{"compound": "GeO7SiY2", "space_group": "Cm", "method": "mBJ", "calculated E_g^dir [eV]": 6.808}
{"compound": "K2OSe", "space_group": "P63mc", "system": "ε = +1.6% along [0001], all other strain components zero", "method": "PBE0@PBE", "calculated E_g^dir [eV]": 2.905}
{"compound": "Al4As5Ga4P3", "space_group": "Pm", "system": "+1.6% strain applied along the [010] axis", "method": "r²SCAN", "calculated E_g^dir [eV]": 1.333}
{"compound": "Br3Cl5Zr2", "space_group": "P1", "method": "HSE06", "calculated E_g^dir [eV]": 4.236}
{"compound": "SiS2", "space_group": "P42/nmc", "method": "PBE+D3(BJ)", "calculated E_g^dir [eV]": 1.909}
{"compound": "InGaN2", "space_group": "P3m1", "system": "+1% uniaxial strain along [0001], other dimensions held", "method": "PBE+D3(BJ)", "calculated E_g^dir [eV]": 0.213, "lab value": "In0.5Ga0.5N (alloy, wurtzite, P63mc): band gap 1.75 eV (film, 295 K, optical absorption)"}
{"compound": "SrHfO3", "space_group": "P4/mbm", "system": "+1.5% uniaxial strain along [110]", "method": "GLLB-SC", "calculated E_g^dir [eV]": 6.917, "lab value": "SrHfO3 (Pnma): band gap 6.1 eV (film, spectroscopic ellipsometry)"}
{"compound": "CuPt-ordered InGaSb2", "space_group": "R3m", "system": "at 1 GPa", "method": "B3LYP", "calculated E_g^dir [eV]": 0.465, "lab value": "Ga0.5In0.5Sb (alloy, F-43m) at ambient pressure: band gap 0.43 eV"}
{"compound": "Ge4Si3", "space_group": "R3m", "system": "-2.4% equibiaxial strain in (0001)", "method": "PBE", "calculated E_g^dir [eV]": 0.888}
{"compound": "magnesium hafnium oxide MgHf2O5", "space_group": "Cmcm", "system": "ε = -2.4% along [010], all other strain components zero", "method": "LDA", "calculated E_g^dir [eV]": 4.989}
{"compound": "potassium lithium lutetium chloride K2LiLuCl6", "space_group": "R-3m", "method": "r²SCAN", "calculated E_g^dir [eV]": 5.736}
{"compound": "Cl6CsGe2Rb", "space_group": "Pm", "system": "+0.8% strain applied along the [100] axis", "method": "HSE06", "calculated E_g^dir [eV]": 4.687}